Calculated properties

LDA run on LaAuSi (Pmma) finished: density of states within about 0.2 eV of the Fermi energy = 0.637 states/eV per atom
HSE06+D3(BJ) run on In2TeSe (P1) finished: atomic volume = 27.5 Å^3/atom
PBEsol run on Zn2PtAg (Pmmm) finished: crystallographic density D_x = 12.34 g cm⁻³, mean NN distance = 2.679 Å, unit-cell parameter a = 2.812 Å, unit cell dimension b = 3.601 Å, unit-cell edge length c = 5.764 Å, average Zn-site bond length (14 nearest neighbors) = 2.872 Å
LDA run on ZrScRh10 (C2/m) finished: atomic volume = 14.1 Å^3/atom
HISS run on CaMnF6 (R-3), -4.5% uniaxial strain along [0001] finished: atomic volume = 15.7 Å^3/atom
LDA run on Ba-I, -3% (001) biaxial strain finished: density of states within about 0.2 eV of the Fermi energy = 1.258 states/eV per atom, Fermi velocity averaged over the Fermi surface = 4.064 10⁵ m/s, E(ε) − E(0) = 3.646 meV atom⁻¹, average in-plane stress (σ_xx + σ_yy)/2 (tensile > 0) = -0.337 GPa
SCAN run on MgCd3S2Te2 (P3m1) finished: conduction-band effective mass = 0.13 m0
optB88-vdW run on SnSSe (Cc) finished: enthalpy of formation = -0.37 eV atom⁻¹
PET-MAD-S 1.6 (machine-learned potential) run on Cs2CaCd2S4 (C2/m) (remark: without LO-TO splitting) finished: highest Γ-point phonon frequency = 293 cm⁻¹
PET-MAD-S 1.6 (machine-learned potential) run on In3Ga3Sb2As3P (Cm) finished: Hill-averaged shear modulus G_H = 29.26 GPa, Young's modulus (Voigt–Reuss–Hill average) = 74.51 GPa, maximum zone-centre vibrational frequency of the computational cell = 319.9 cm⁻¹, ΔE_mix vs. Cm In3Ga3Sb2P4 and Cm In3Ga3Sb2As4 = 5.211 meV atom⁻¹, ν (Hill average) = 0.273, calculated Vickers hardness (empirical relation) = 4.418 GPa
r²SCAN run on LaAuF6 (Fm-3m) finished: density of states within about 0.2 eV of the Fermi energy = 0.896 states/eV per atom
PBEsol run on HfPt2Ga (P63/mmc), +0.75% (11-20) biaxial strain finished: lowest Γ-point phonon frequency excluding acoustic modes (imaginary reported as negative) = 61.89 cm⁻¹
optPBE-vdW run on MgCuInTe3 (Cm) (remark: doubtful: it includes the strain energy of another functional's geometry) finished: enthalpy of formation = -0.46 eV atom⁻¹
r²SCAN run on B19 VPt, uniaxial strain ∥ [001]: +4.5% finished: lowest Γ-point phonon frequency excluding acoustic modes (imaginary reported as negative) = 86.99 cm⁻¹
LDA run on PdAg2Ga (Fmmm) finished: computed VBM–CBM gap = 0.00 eV
r²SCAN run on Ag2Ga2S3Te (C2) (remark: without LO-TO splitting) finished: highest Γ-point phonon frequency = 343 cm⁻¹
PBEsol run on CsRbK2OI2 (I4mm) finished: enthalpy of formation = -1.45 eV atom⁻¹
LDA run on SiP (P-3m1), +2% equibiaxial strain in (0001), other strain components zero finished: computed VBM–CBM gap = 0.00 eV [measured: unstrained SiP (Cmc21): band gap = 1.71 eV]
LDA run on Hg4S2SeTe (I-42m) (remark: without LO-TO splitting) finished: highest Γ-point phonon frequency = 264 cm⁻¹
SevenNet-0 (machine-learned potential) run on ZnCo2In (P4/mmm) (remark: doubtful: it relaxed to a cell whose proportions differ from the given one's by over 8%) finished: atomic volume = 13.8 Å^3/atom
LDA (VWN) run on Y2Si3Al3 (Pmmm), lattice parameters set to Y2Ga3Al3 values finished: density of states within about 0.2 eV of the Fermi energy = 0.469 states/eV per atom
PBEsol run on famatinite Cu3SbS4 (I-42m) finished: atomic volume = 18.9 Å^3/atom [measured: volume = 19.49 Å³/atom (diffraction)]
LDA run on V3C2 (R-3c) finished: enthalpy of formation = -0.58 eV atom⁻¹
r²SCAN run on Ba2Lu2Ag2SeS5 (Cm) finished: crystallographic density D_x = 6.082 g cm⁻³, mean NN distance = 2.732 Å, unit-cell parameter a = 17.39 Å, unit cell dimension b = 4.033 Å, unit-cell edge length c = 8.630 Å, lattice parameter β (conventional cell) = 103.1 °